DFT results

PET-OMat-S (machine-learned potential) run on Zr8C3N5 [Cm] finished: formation energy = -1.5 eV/atom
MACE-MPA-0 (machine-learned potential) run on CdHgLuEu [I-4m2, tetragonal] finished: volume = 27 Å³/atom
PBE+D3(BJ) run on NiSePS2 [C2, monoclinic] finished: formation energy = -0.3 eV/atom
GGA-PBEsol run on Ag4Cs2Cl4IBr [Pm, monoclinic] finished: density = 4.663 g/cm³, mean distance to the nearest neighbour = 2.742 Å, lattice constant a = 7.739 Å, lattice constant b = 5.754 Å, lattice constant c = 8.815 Å, β of the conventional cell = 108.4 °
DFT-LDA run on (1 0 0) ramsdellite MnO2 surface [Pnma, orthorhombic], 13.6 Å thick (remark: not the ground state) finished: net magnetic moment = 1.0 μB/atom
GGA-PBE run on GaAlNAs [P3m1], neutral N vacancy (next to 1 Al), 36-atom cell finished: density of states within about 0.4 eV of the Fermi level = 0.179 states/eV per atom
DFT-LDA run on GeSi3 [R3m, rhombohedral], V_Si^{0} (next to 1 Ge and 3 Si), 28 atoms per supercell (remark: doubtful: the moment doesn't fit the electron count, so bands are partly filled on this k-mesh) finished: net spin moment of the cell = 0.665 μB, largest spin moment on one atom = 0.044 μB
GGA-PBE run on (11-20) Si2CGe surface [R3m, rhombohedral], 5.2 Å thick finished: density of states within about 0.2 eV of the Fermi level = 0.323 states/eV per atom
PW91 run on Ta2Si3C5 [Cm, monoclinic], As_C (site 2 of 5), 1/15 substitution (remark: doubtful: it includes the strain energy of another functional's geometry) finished: substitution energy = 0.3 eV
GGA-PBEsol run on NbTiSi4 [Amm2, orthorhombic] finished: volume = 14 Å³/atom
PBE+D3(BJ) run on (1 0 0) AlLaO3 surface [I4/mcm, tetragonal], 10.8 Å thick (remark: doubtful: it includes the strain energy of another functional's geometry) finished: surface energy = 1.6 J/m2
revPBE+D3(BJ) run on (1 1 1) Au surface, 11.8 Å thick finished: work function = 5.1 eV; vs observed: work function = 5.5 eV ((111) face, two-photon photoemission)
HSE06@PBE run on Zn3CdS3Te [P3m1, trigonal] finished: calculated widest gap near the Fermi level = 1.001 eV, calculated gap between filled and empty levels = 1.001 eV
GGA-PBEsol run on rhombohedral AlBiO3, Zn_Al, 1/8 substitution (remark: doubtful: the moment doesn't fit the electron count, so bands are partly filled on this k-mesh) finished: net spin moment of the cell = 0.558 μB, largest spin moment on one atom = 0.044 μB
PET-OMat-S+D3(BJ) (machine-learned potential) run on MoSSe [P-3m1], Re substituting for Mo, under -3% of biaxial strain in the (0001) plane (on the ordered crystal's own axes), 1 in 8 finished: substitution energy = 1.1 eV
r²SCAN run on (10-10) wurtzite AlP surface, 16.7 Å thick finished: electron affinity = 3.7 eV